First-principles data

formula, space group, case, theory, remark, result, measured
LaNi3Cu2, P6/mmm, -2.4% biaxial strain in the (0001) plane, DFT (PBEsol), -, mean atomic volume 14 Å^3/atom, -
rhombohedral barium titanate, -, under 15 GPa, DFT (r2SCAN), doubtful: two programs disagree under PBEsol, shortest Ti–neighbor distance in the first coordination shell 1.948 Å, -
monoclinic ordered Sc0.4In0.2Al0.4N, "C2/m, monoclinic", -, PET-OMAD-S (machine-learned potential), -, mean atomic volume 10 Å^3/atom, -
tetragonal ordered GaP0.25As0.5Sb0.25, "I-4, tetragonal", -, hybrid DFT (HSE06), -, ΔE_f -0.4 eV per atom, -
monoclinic ordered Ca2AuAs0.5P0.5, "P2/m, monoclinic", -, hybrid DFT (HSE06), -, calculated lowest direct bandgap 0.626 eV, -
tetragonal InAgGeTe4, "I-4, tetragonal", -, MS-B86bl, -, CBM effective mass 0.14 m0, -
ScTiFe4, F-43m, -, hybrid DFT (HSE06), doubtful: it includes the strain energy of another functional's geometry, ΔE_f -0.2 eV per atom, -
orthorhombic perovskite bismuth indate, "Pna21, orthorhombic", +0.5% (010) biaxial strain, DFT (r2SCAN), -, mean atomic volume 14 Å^3/atom, unstrained BiInO3 (Pna21): volume = 13.99 Å³/atom (diffraction)
hexagonal InCaGe, "P63/mmc, hexagonal", -, DFT (LDA), -, mean atomic volume 22 Å^3/atom, -
MgHg3Se4, Pm-3m, -, DFT (r2SCAN), -, mean atomic volume 23 Å^3/atom, -
triclinic Ga2MgSeS2Te, "P1, triclinic", -, DFT (r2SCAN), -, mean atomic volume 26 Å^3/atom, -
hexagonal TiScB4, "P6/mmm, hexagonal", -, hybrid DFT (HSE06), -, calculated bandgap 0.0 eV, -
Zr2InN, R-3m, -, DFT (r2SCAN), -, mean atomic volume 17 Å^3/atom, -
GaBrI2, C2/m, at 4.5 GPa, HSE06+D3, -, calculated bandgap 3.2 eV, -
indium vanadate-V, -, -1.5% (001) biaxial strain, DFT (r2SCAN), without LO-TO splitting, highest optical phonon frequency at Γ 846 1/cm, unstrained InVO4 (Cmcm): highest zone-centre phonon = 918 cm⁻¹ (Raman)
orthorhombic Cu3BaO4, "Cmmm, orthorhombic", -, PBEsol+SOC, -, DOS within ~0.4 eV of E_F 0.335 states/eV per atom; largest single-site spin moment (m_max) 0.208 μB; largest absolute orbital contribution to an atom's magnetic moment 0.011 μB, -
rhombohedral Y2OH4, "R-3m, rhombohedral", -, r²SCAN+D3(BJ), -, mean atomic volume 10 Å^3/atom, -
orthorhombic ZrMg2O4, "Imma, orthorhombic", -, r²SCAN+D3(BJ)-ATM, -, calculated bandgap 4.4 eV, -
rhombohedral Ga3NiZr2, "R-3m, rhombohedral", -, optPBE-vdW, -, DOS within ~0.4 eV of E_F 0.842 states/eV per atom, -
monoclinic ordered Al0.4In0.2Ga0.4As, "Cm, monoclinic", +1.2% (010) biaxial strain, DFT (LDA), -, calculated bandgap 0.3 eV, -
tetragonal BeMgSi2As4, "I-4, tetragonal", -, DFT (PBEsol), -, mean atomic volume 21 Å^3/atom, -
rhombohedral calcium hafnate, "R-3, rhombohedral", -, DFT (r2SCAN), -, lattice parameter a 5.541 Å; lattice constant c 15.22 Å; density 6.561 g/cm³; mean nearest-neighbour (NN) spacing 2.095 Å, -
orthorhombic Ag2SrSiS4, "I222, orthorhombic", -, DFT (r2SCAN), -, polycrystalline transverse sound velocity 2.127 km/s; Debye temperature Θ_D from the average sound velocity 253.5 K, -
orthorhombic PbSn4S2Se3, "Imm2, orthorhombic", -, DFT (r2SCAN), -, maximum distance from Pb to its first-shell neighbors 3.159 Å, -
lithium niobite (LiNbO2), -, -, MN12-SX, -, calculated bandgap 2.5 eV, -
trigonal Rh2MgSrGe2, "P-3m1, trigonal", same cell size and shape as CaMgRh2Ge2, BEEF-vdW, -, DOS within ~0.2 eV of E_F 0.540 states/eV per atom, -
tetragonal InPt2Ti2Sb, "I-42d, tetragonal", -, vdW-DF3-opt2, doubtful, CBM effective mass 0.70 m0, -
orthorhombic AuIn4Sb5, "Imm2, orthorhombic", -, rev-vdW-DF2, -, mean atomic volume 35 Å^3/atom, -
trigonal Hf3S5Te, "P31m, trigonal", -, vdW-DF-C09, -, CBM effective mass 0.47 m0, -
monoclinic ordered In1.5Ga0.5NAs, "Cm, monoclinic", -, PET-MAD-S 1.6+D3(BJ) (machine-learned potential), -, mean atomic volume 20 Å^3/atom, -
trigonal Al3Ga2InSb6, "P3m1, trigonal", +1% (11-20) biaxial strain, DFT (PBEsol), without LO-TO splitting, highest optical phonon frequency at Γ 314 1/cm, -
cubic ordered Cs0.75Rb0.25Au, "Pm-3m, cubic", -, PET-MAD-S 1.6 (machine-learned potential), -, mean atomic volume 45 Å^3/atom, -